First-principles data

Crystal & Space group & System & Functional & Remark & Result & experiment \\
\hline
TiRu2Ni3Al4 & #99 & - & MS-B86bl & - & density of states within about 0.2 eV of the Fermi level 0.515 states/eV per atom & - \\
Ti3Mo3Ge2Si & P-62m & (10-10) surface, 12.0 Å film & r2SCAN meta-GGA & - & density of states within about 0.2 eV of the Fermi level 0.714 states/eV per atom & - \\
Mg3AgCu2 & #123 & (110)-oriented surface, 6.6 Å thick & DFT-LDA & doubtful & density of states within about 0.2 eV of the Fermi level 0.452 states/eV per atom & - \\
CV2 & #60 & (110)-oriented surface, 3.5 Å thick & DFT-LDA & - & density of states within about 0.2 eV of the Fermi level 0.915 states/eV per atom & - \\
ScHf4N4 & #87 & (001)-oriented surface, 9.0 Å thick & BLYP & - & density of states within about 0.2 eV of the Fermi level 0.430 states/eV per atom & - \\
ScAuZnIn & #216 & (110)-oriented surface, 7.0 Å thick & HSE06 hybrid DFT & doubtful & density of states within about 0.2 eV of the Fermi level 0.485 states/eV per atom & - \\
Zr4SiC2P & #187 & - & OFR2 & - & density of states within about 0.2 eV of the Fermi level 0.333 states/eV per atom & - \\
Sn3AsTe2 & #12 & (001)-oriented surface, 19.7 Å thick & HSE06 hybrid DFT & - & density of states within about 0.2 eV of the Fermi level 0.346 states/eV per atom & - \\
AuSnBi2 & #59 & (100)-oriented surface, 7.8 Å thick & r2SCAN+SOC & doubtful & density of states within about 0.2 eV of the Fermi level 0.569 states/eV per atom & - \\
LaYBi2 & #166 & (11-20)-oriented surface, 9.1 Å thick & TM & - & density of states within about 0.2 eV of the Fermi level 0.242 states/eV per atom & - \\
Y2CuGa & #123 & (110)-oriented surface, 7.3 Å thick & r2SCAN+SOC & - & density of states within about 0.2 eV of the Fermi level 0.678 states/eV per atom & - \\
Ru2PtGa3 & Cmmm & (100) surface, 8.4 Å film & WC & - & density of states within about 0.2 eV of the Fermi level 0.628 states/eV per atom & - \\
TaCo2Ni & - & (100) surface slab, ≈9 Å thick, Co → Ir substitution at the outermost Co sites & HISS & - & density of states within about 0.2 eV of the Fermi level 0.320 states/eV per atom; spin polarisation near the Fermi level -5.22 %; largest spin moment on one atom 2.086 μB & - \\
Mg2HfGa5 & #139 & (100)-oriented surface, 8.0 Å thick & DFT (PBEsol) & - & density of states within about 0.2 eV of the Fermi level 0.490 states/eV per atom & - \\
Fe2Pt2Ni5 & - & (100) surface slab, approximately 12 Å thick, indexed in the unit cell of the ordered structure & HSE06 hybrid DFT & - & density of states within about 0.2 eV of the Fermi level 0.360 states/eV per atom; spin polarisation near the Fermi level -34.67 %; largest spin moment on one atom 3.322 μB & - \\
Sr2HfBiO6 & P21/c & (010) surface, 6.0 Å film & DFT (PBEsol) & doubtful: a missing or small moment may come from starting with too little spin, or none & density of states within about 0.2 eV of the Fermi level 0.395 states/eV per atom & - \\
Sc4IrCo2 & #166 & (10-11)-oriented surface, 11.2 Å thick & vdW-DF-cx & - & density of states within about 0.2 eV of the Fermi level 0.757 states/eV per atom & - \\
Ru4Ni3 & #12 & (001)-oriented surface, 22.8 Å thick & HSE06 hybrid DFT & - & density of states within about 0.2 eV of the Fermi level 0.676 states/eV per atom & - \\
LaFeO3 & #167 & - & DFT (PBEsol) & - & density of states within about 0.2 eV of the Fermi level 0.535 states/eV per atom; spin polarisation near the Fermi level -62.51 %; largest spin moment on one atom 2.499 μB & LaFeO3 (Pnma): ordered moment 4.65 μB (for Fe, 43 K, neutron powder diffraction) \\
Pd8Ag & - & (100) surface slab, ~8 Å slab cut parallel to the {110} planes of the cubic parent structure & DFT (PBEsol) & - & density of states within about 0.2 eV of the Fermi level 1.951 states/eV per atom & - \\
Ca2In3 & #43 & (100)-oriented surface, 8.1 Å thick & DFT (PBEsol) & - & density of states within about 0.2 eV of the Fermi level 0.619 states/eV per atom & - \\
Pd2Au3Sn2 & C2/m & (100) surface, 9.2 Å film & r2SCAN meta-GGA & doubtful & density of states within about 0.2 eV of the Fermi level 0.266 states/eV per atom & - \\
Sc2BiO2 & I4/mmm & - & MS-B86bl & - & density of states within about 0.2 eV of the Fermi level 0.109 states/eV per atom & - \\
CmPd3 & - & (111) surface slab, ~7 Å thick, outermost Cm replaced by Pb & r2SCAN meta-GGA & doubtful & density of states within about 0.2 eV of the Fermi level 0.412 states/eV per atom & - \\
Pd5SnTe2 & #139 & free-standing 2D crystal, 1 monolayer & rev-vdW-DF2 & - & density of states within about 0.2 eV of the Fermi level 0.425 states/eV per atom & - \\
AgCuIn2Bi2 & F222 & (110) surface, 4.8 Å film & r2SCAN+SOC & - & density of states within about 0.2 eV of the Fermi level 0.220 states/eV per atom & - \\
NbRu5Si4 & #123 & (110)-oriented surface, 8.2 Å thick & optB88-vdW & - & density of states within about 0.2 eV of the Fermi level 0.539 states/eV per atom & - \\
Ta2W3Mo2 & - & (10-11) surface slab, approximately 11 Å thick, indexed in the unit cell of the ordered structure & r2SCAN meta-GGA & - & density of states within about 0.2 eV of the Fermi level 0.667 states/eV per atom & - \\
Zr2Ta2WC5 & C2/m & (100) surface, 4.6 Å film & DFT (PBEsol) & - & density of states within about 0.2 eV of the Fermi level 0.616 states/eV per atom & - \\
TaRh & Pmma & (100) surface, 6.8 Å film & WC & - & density of states within about 0.2 eV of the Fermi level 1.258 states/eV per atom & - \\
Ga & - & (010) surface slab, ≈12 Å thick, Ga → In substitution at the outermost Ga sites & DFT-LDA & doubtful & density of states within about 0.2 eV of the Fermi level 0.410 states/eV per atom & - \\
AuCu2Sn4 & #166 & (10-11)-oriented surface, 11.2 Å thick & optB88-vdW & - & density of states within about 0.2 eV of the Fermi level 0.448 states/eV per atom & - \\